Compound; Space group; System; experimental value; Theory; Remark; Result
VWPd; P4/nmm; -; -; vdW-DF2; doubtful: it includes the strain energy of another functional's geometry; energy of mixing ΔE_mix (reference states: V2Pd and W2Pd, both in space group P4/nmm) 30.54 meV per atom
BaS3; Aea2; (100) surface, 6.8 Å film; BaS3 (P-421m): optical gap = 2.6 eV (give or take 0.1, at room temperature, from a Tauc plot of transmittance, on a polycrystalline film); hybrid DFT (HSE06); -; calculated energy band gap 2.29 eV
NaTlO2 (101) surface; I4_1/amd; 8.5 Å film; -; GAM; -; VBM depth below vacuum 4.73 eV
BaMg2AgIn; I4mm; Zn replacing Ag, 20% Zn; -; r²SCAN+D3(BJ); -; DOS within ~0.4 eV of EF 0.660 states/eV per atom
Sr4YTe5; I4/m; neutral vacant Te site (next to 4 Sr and 2 Y), 30-atom cell, from the pure elements; -; WC; doubtful: it includes the strain energy of another functional's geometry; formation energy 3.99 eV
Pd3V2S8; P-3m1; atomically thin sheet, 3 layers; -; vdW-DF; -; conduction band minimum below the vacuum level 5.35 eV
YScSe2; R3m; (11-20) surface, 3.8 Å film; -; DFT-PBEsol; -; DOS within ~0.2 eV of EF 0.906 states/eV per atom
Sr3SSe2 (11-20) surface; P-3m1; 10.8 Å film; -; hybrid DFT (HSE06); -; conduction band minimum below the vacuum level 1.95 eV
Ti2Al (10-10) surface; P6_3/mmc; 7.8 Å film; -; hybrid DFT (HSE06); -; DOS within ~0.2 eV of EF 0.838 states/eV per atom
TiNb5Co16Al2; Fmmm; -; -; DFT-PBEsol; -; formation energy per atom -0.27 eV per atom
Ta2CrS6; C2/m; -; -; HSE06+D3(BJ); doubtful: it includes the strain energy of another functional's geometry; formation energy per atom -1.17 eV per atom
IrPt11Ag4; Ama2; far pair; -; hybrid DFT (HSE06); doubtful: it includes the strain energy of another functional's geometry; binding energy Eb of the defect pair (negative for attraction) 0.042 eV
Hf3CrCo8; R3m; -; -; DFT (r2SCAN); -; "lattice parameter a 4.828 Å; unit cell dimension c 23.69 Å"
ZrRu6P4; P-6m2; neutral P on the Ru site (4-fold site), 33-atom cell, from the pure elements; -; PET-OMat-S (machine-learned potential); -; formation energy 2.45 eV
Hf4ZnGeC2; P-6m2; Sc replacing Hf (site 2 of 2), 1 in 16; -; HSE12s; -; DOS within ~0.4 eV of EF 0.331 states/eV per atom
NiTa2F12; P-1; atomically thin sheet, 2 layers; -; LDA+U; -; maximum spin magnetic moment on a single atom 1.781 Bohr magnetons
Al5P2As2Sb (010) surface; Cm; 6.0 Å film; -; WC; -; conduction band minimum below the vacuum level 4.97 eV
Mg2Al3GaS4Se4; P1; -; -; DFT-PBEsol; doubtful; harmonic mean of the directional hole effective masses 1.202 m₀
Ba2SeH2; P-3m1; (10-11) surface, 6.9 Å film; -; HISS; -; calculated Eg^dir 3.333 eV
NiAu5Cu6 (010) surface; Cmmm; 5.8 Å film; -; MACE-MPA-0 (machine-learned potential); -; surface energy per unit area 0.97 J/m2
Hf3Ni2Si4 (110) surface; C2/m; 10.7 Å film; -; DFT-PBEsol; -; vacuum work function 3.84 eV
Ti2NbZn; I4/mmm; (100) surface, 5.9 Å film; -; DFT (r2SCAN); -; vacuum work function 3.90 eV
C2NH8Br; P2_1/m; Te replacing Br, 1 in 4; -; DFT (LDA); -; "M_tot per cell 1 Bohr magnetons; maximum spin magnetic moment on a single atom 0.702 Bohr magnetons"
NbPt2; Immm; In replacing Nb, 1 in 9; -; r²SCAN+SOC; -; DOS within ~0.4 eV of EF 0.577 states/eV per atom